When cubic Ba2AlBiO6 (Fm-3m) is calculated with r2SCAN+D3(BJ), the calculated smallest direct gap is 0.360 eV. We ran HSE06 on Pb5CdS6 (C2/m) and found that its calculated smallest direct gap is 1.416 eV. We ran GLLB-SC on anatase (titanium(IV) oxide) (under uniaxial strain of +1.6% in the [001] direction) and found that its calculated smallest direct gap is 4.623 eV. Measurements on unstrained TiO2 (anatase, I41/amd) find a smallest direct gap of 3.98 eV (experiment quoted from earlier work). When cubic IrPS (P2_13) (under uniaxial strain of +2.4% in the [001] direction) is calculated with r2SCAN, the calculated smallest direct gap is 2.514 eV.